crystal	space group	system	theory	remark	result	experiment
HfTiO4	Pmn21	+3% uniaxial strain along [010], other dimensions held	CHGNet 0.3.0 (machine-learned potential)	-	E_strain 1.647 meV per atom; axial stress under uniaxial loading (tensile positive) 0.936 GPa	-
MgP2SnS6	-	2D sheet, biaxially strained in plane by -0.8%	HSE06@PBE	-	electron affinity χ 3.46 eV	-
AgBiO2	R-3m	-	SevenNet-l3i5+D3(BJ) (machine-learned potential)	-	structural energy difference relative to the P4mm form -131.0 meV per atom	-
Li2GeWTe6	R3	-	PET-MAD-S 1.6 (machine-learned potential)	without LO-TO splitting	highest phonon wavenumber at q = 0 (without LO–TO splitting) 334 cm⁻¹	-
Mg3Zn2S5	I4/mmm	-	r²SCANh	-	calculated min. direct gap 2.549 eV	-
body-centered tetragonal zinc(II) oxide	-	-	GW (G0W0 from PBE)	-	calculated energy band gap 1.89 eV	ZnO (P63mc): band gap = 3.2 eV (bulk)
rock-salt cadmium telluride	-	-	PET-OMAD-S (machine-learned potential)	-	average volume per atom 26.9 Å³ per atom	CdTe (F-43m): volume = 34.01 Å³/atom (diffraction)
Ca3SiO	Imma	-2% biaxial strain in the (001) plane	DFT (PBE)	-	longest Ca–X distance (X = first-shell neighbor) 2.365 Å; ε⊥ (normal to the (001) plane) 1.070 %	-
NbP	Fm-3m	-	DFT (PBE)	doubtful: it includes the strain energy of another functional's geometry	structural energy difference relative to the Pnma form 257.1 meV per atom	-
ordered GaP0.2As0.8	I-4	-	PET-OMat-S (machine-learned potential)	-	K0 63 GPa	-
Co3NiSi8	Cmmm	-0.5% (001) biaxial strain	PET-MAD-S 1.6 (machine-learned potential)	-	E_strain 0.608 meV per atom; mean biaxial stress (tension positive) -1.567 GPa	-
SnSi2O6	C222	-	HSE06@PBE	-	calculated min. direct gap 4.987 eV	-